At the DFT (PBEsol) level, Ti2CN in R-3m shows a lattice constant a of 3.007 Å and a lattice constant c of 29.46 Å.

According to DFT (r2SCAN), a neutral Sn-site vacancy (VSn) (site 1 of 2) in AgCu<sub>5</sub>Sn<sub>2</sub> in Pmm2 (32-atom supercell) has a density of states within about 0.4 eV of the Fermi level of 0.273 states/eV per atom.

According to DFT (PBEsol), the neutral Al self-interstitial (Al<sub>i</sub>) in Al<sub>3</sub>As<sub>2</sub>Sb in I-4m2 (30-atom supercell) has a largest shift of a host atom of 0.190 Å.

According to r2SCAN+D4, InGaAsP(11-20) in P3m1 (8.3 Å thick) has a calculated band gap of 1.71 eV.

According to DFT (PBEsol), Ge substituting for C (next to 1 Nb, 4 Ta and 1 Ti) in TiTa2NbC4 in Cmmm (25% Ge) has a density of states within about 0.4 eV of the Fermi level of 0.399 states/eV per atom.

According to DFT (PBEsol), L12 AlFe<sub>3</sub>(111) in Pm-3m (4.2 Å thick) has a work function of 4.92 eV.

According to PET-OMat-S (machine-learned potential), neutral antisite P on the Al sublattice (PAl) (site 3 of 4) in In<sub>2</sub>Al<sub>4</sub>NP<sub>5</sub> in P1 (supercell size: 24 atoms, reference: pure elements) has a formation energy of 2.32 eV.

According to DFT (PBEsol), MgZn<sub>4</sub>O<sub>5</sub>(100) in C2/m (4.3 Å thick) has a work function of 5.06 eV.

At the GFN1-xTB (tight binding) level, carbon (C) in Ia-3 shows a volume of 5.4 Å³/atom. In the lab, C (Fd-3m) shows a volume of 5.67 Å³/atom (323 K, diffraction).

At the SCAN level, W in Im-3m shows a volume of 15.5 Å³/atom. In experiments on it, the volume is 15.85 Å³/atom (diffraction).

According to DFT (PBEsol), the (110) surface of Ti2MoAl in Fm-3m (4.4 Å film) has a work function of 4.27 eV.

At the PET-OMAD-S (machine-learned potential) level, ScGaN<sub>2</sub> in R-3m shows a volume of 10.3 Å³/atom.

At the HSE06@PBE level, a 2D form of ZnH<sub>2</sub>O<sub>2</sub> shows a calculated widest gap near the Fermi level of 4.259 eV and a calculated gap between filled and empty levels of 4.259 eV.

According to DFT (PBE), a neutral Al-site vacancy (VAl) (site 1 of 3) in In<sub>2</sub>Al<sub>3</sub>SbAs<sub>4</sub> in P1 (supercell size: 30 atoms, reference: pure elements) has a formation energy of 1.93 eV.

According to DFT (PBE), the (110) surface of FeCoMnNi in P4mm (4.1 Å film) has a work function of 4.59 eV.

According to DFT (PBEsol), a sheet of Ge2Sb4SeSTe6 has a mean distance to the nearest neighbour of 2.865 Å, a height between the outermost atoms of 10.56 Å, a lattice constant a of 4.129 Å, a lattice constant b of 7.144 Å, a mean distance from Se to its 6 nearest neighbours of 2.919 Å and a mean distance from S to its 6 nearest neighbours of 2.887 Å.

According to DFT (LDA), copper zinc germanium selenide (Cu<sub>2</sub>ZnGeSe<sub>4</sub>) in I-4 has a shear modulus (Hill average) of 32.01 GPa, a Young's modulus (Hill average) of 84.34 GPa, an elastic constant C11 of 103.9 GPa, an elastic constant C12 of 63.73 GPa and an elastic constant C13 of 63.69 GPa.

According to DFT (r2SCAN), a potassium dopant on a rubidium site in cubic perovskite rubidium calcium trifluoride (sublattice concentration 1/7) has a lattice constant a of 4.454 Å, a mean distance from the doped site to its 12 nearest neighbours of 3.132 Å and a change in volume per atom of -0.322 %.

At the HSE06@PBE level, Ge3SSeTe in Cm (under -1.5% of biaxial strain in the (11-20) plane) shows a calculated widest gap near the Fermi level of 0.611 eV and a calculated gap between filled and empty levels of 0.611 eV.

According to DFT (PBEsol), fcc hafnium has a lattice constant a of 4.415 Å.

According to DFT (PBEsol), a (100)-oriented surface of lithium calcium silicate (Li<sub>2</sub>CaSiO<sub>4</sub>) in I-42m (10.1 Å thick) has a surface energy of 1.04 J/m2.

At the DFT (PBEsol) level, AlB<sub>3</sub>N<sub>2</sub>P<sub>2</sub>(010) in Cm (7.6 Å thick) shows an ionization potential of 4.85 eV.

At the EAM (force field) level, CuZr<sub>2</sub>(110) in C2/m (6.0 Å thick) shows a surface energy of 1.38 J/m2.

At the HSE03 level, La<sub>3</sub>YO<sub>4</sub>I<sub>4</sub> in I4mm shows a calculated band gap of 4.37 eV.

At the DFT (PBE) level, alpha-germanium monosulfide shows an electron effective mass of 0.26 m_e.

At the DFT (PBEsol) level, a (110) surface slab of RuTi (approximately 9 Å thick) shows a density of states within about 0.2 eV of the Fermi level of 0.693 states/eV per atom.

At the Stillinger-Weber (force field) level, Hg<sub>2</sub>TeSe in P-4m2 shows a shear modulus (Hill average) of 16.10 GPa, a Young's modulus (Hill average) of 43.30 GPa, an energy of mixing from HgTe and HgSe in the F-43m structure of 8.210 meV/atom, a Poisson's ratio (Hill average) of 0.345, a longitudinal speed of sound in a polycrystal of 2.881 km/s and a transverse speed of sound in a polycrystal of 1.403 km/s.

According to revPBE+D3, potassium (K) in Im-3m has a density of states within about 0.4 eV of the Fermi level of 0.765 states/eV per atom.

At the DFT (PBEsol) level, rhodium monoboride (RhB) in P6<sub>3</sub>/mmc shows a density of states within about 0.2 eV of the Fermi level of 0.129 states/eV per atom.

According to HSE06@PBE, the (001) surface of rutile HfO2 in P42/mnm (6.4 Å film) has a calculated band gap of 5.79 eV. Experimentally, bulk HfO2 (phase not stated) has a band gap of 5.8 eV (approximate).

At the DFT (PBE) level, C replacing N (CN) (1-fold site) in a sheet of BiMoN<sub>3</sub> (16.7% C doping) (remark: doubtful) shows a density of states within about 0.4 eV of the Fermi level of 0.638 states/eV per atom.

According to HSE06@PBE, Sr<sub>2</sub>Cl<sub>2</sub>BrI in R3m has a calculated smallest direct gap of 5.189 eV.